[rVV10] InSiTe3 (space group P-31m), Mo substituting for Te, 1 in 18: highest spin magnetic moment among all atomic sites = 1.466 μB
[LDA] CaFeIrP2 (space group I-4m2), (100) surface, 3.9 Å film (remark: doubtful: the cells may differ in a second way, such as a distortion that only some of them made, so their differences needn't come from the stated change): highest spin magnetic moment among all atomic sites = 1.861 μB
[AM05] Cs2K2OsO4 (space group C2/m, No. 12): highest spin magnetic moment among all atomic sites = 1.212 μB
[r2SCAN+rVV10] potassium manganese chloride (space group P21/m, No. 11) (remark: not the ground state): highest spin magnetic moment among all atomic sites = 4.439 μB; vs measured: KMnCl3 (β, Pnma): ordered moment 3.78 μB (for Mn, spiral magnetic structure)
[HSE06] La2Fe2O3S2 (space group I4/mmm, No. 139): highest spin magnetic moment among all atomic sites = 3.442 μB; vs measured: ordered moment 3.3 μB (anti-Sr2MnO2Mn2Sb2 type, tetragonal, for Fe, 1.8 K, neutron powder diffraction)
[HSE06+D3(BJ)] Hf2Ti2VSe10 (space group C2/m, No. 12), ultrathin sheet, 2 layers thick: highest spin magnetic moment among all atomic sites = 1.729 μB
[PBEsol+SOC] V2AgO6 (space group P-1), (100) surface, 10.4 Å film (remark: doubtful): highest spin magnetic moment among all atomic sites = 0.190 μB, maximum on-site orbital magnetic moment (absolute value) = 0.052 μB
[PBEsol] Ca2CrNbO6 (space group P21/c), (010) surface, 5.5 Å film (remark: not the ground state): highest spin magnetic moment among all atomic sites = 2.167 μB
[HISS] BaV2F6 (space group P-31m, No. 162) (remark: not the ground state): highest spin magnetic moment among all atomic sites = 2.472 μB
[r2SCAN] fergusonite samarium niobate: highest spin magnetic moment among all atomic sites = 4.930 μB
[r2SCAN+rVV10] BaFeTeO6(11-20) surface (space group P312, No. 149), slab thickness = 5.1 Å: highest spin magnetic moment among all atomic sites = 2.873 μB
[r2SCAN] CsCl2 (space group I4/mmm, No. 139), neutral H interstitial (H_{i}), 30-atom simulation cell (remark: doubtful): highest spin magnetic moment among all atomic sites = 0.891 μB
[WC] PdFeCl4 (space group I-4, No. 82): highest spin magnetic moment among all atomic sites = 3.408 μB
[mBEEF] manganese tetraboride(010) surface (space group Pnnm, No. 58), slab thickness = 10.7 Å: highest spin magnetic moment among all atomic sites = 1.793 μB
[HSE06+D3(BJ)] NaOsOCl4 (space group C2/m, No. 12), ultrathin sheet, 1L (remark: doubtful): highest spin magnetic moment among all atomic sites = 0.991 μB
[BEEF-vdW] CuInHf2O6 (space group R3, No. 146), neutral antisite In on the Hf sublattice (InHf) (site 1 of 2), 40-atom simulation cell: highest spin magnetic moment among all atomic sites = 0.212 μB
[mBEEF] Ba2ZrTiN4 (space group P4mm, No. 99), substitutional C on the N site (CN) (next to 1 Zr), 1 of 16 replaced: highest spin magnetic moment among all atomic sites = 0.330 μB
[LDA] Rb2NiF4 (space group I4/mmm): highest spin magnetic moment among all atomic sites = 1.525 μB
[HSE06] molybdenum tetrabromide (space group C2/m, No. 12): highest spin magnetic moment among all atomic sites = 0.870 μB
[r2SCAN] SrPuO4(11-20) surface (space group R-3m, No. 166), slab thickness = 7.8 Å: highest spin magnetic moment among all atomic sites = 3.216 μB
[HSE06] In2Ge2O7 (space group Fd-3m), Re substituting for Ge, 1 in 8 (remark: doubtful: differences from other cells or methods may come from unequal k-meshes, smearings or other settings): highest spin magnetic moment among all atomic sites = 1.703 μB
[N12] MoZnInF6(11-20) surface (space group P312, No. 149), slab thickness = 11.0 Å: highest spin magnetic moment among all atomic sites = 2.514 μB
[SOGGA] cinnabar mercury telluride, substitutional Mo on the Hg site (MoHg), 1 of 12 replaced: highest spin magnetic moment among all atomic sites = 1.486 μB
[mBEEF] MgMnC2O6 (space group R-3): highest spin magnetic moment among all atomic sites = 4.614 μB
[HSE06] RbUAuSe3 (space group Cmcm, No. 63): highest spin magnetic moment among all atomic sites = 1.954 μB
[HISS] VSnS4 (space group Pmn21), sheet, 1 layer: highest spin magnetic moment among all atomic sites = 1.065 μB
[r2SCAN+D3(BJ)-ATM] KO2Cl (space group Cmcm, No. 63), substitutional Te on the Cl site (TeCl), 1 of 8 replaced (remark: doubtful: the result may have an error that comes from the set-up or the analysis): highest spin magnetic moment among all atomic sites = 0.159 μB
[r2SCAN] MnCoO4 (space group Imma), (110) surface, 6.0 Å film: highest spin magnetic moment among all atomic sites = 2.624 μB
[r2SCAN] uraninite (urania): highest spin magnetic moment among all atomic sites = 2.025 μB; vs measured: ordered moment 1.8 μB (fluorite, for U, 0 K)
[PBEsol] PbFCl-type dysprosium oxychloride: highest spin magnetic moment among all atomic sites = 4.815 μB; vs measured: ordered moment 10.1 μB (tetragonal PbFCl-type, for Dy, 3.5 K, powder neutron diffraction)
[BEEF-vdW] PbMn2I6 (space group C2/m, No. 12): highest spin magnetic moment among all atomic sites = 4.400 μB
[HSE03] CrNiN2 (space group I-42d, No. 122) (remark: doubtful): highest spin magnetic moment among all atomic sites = 1.984 μB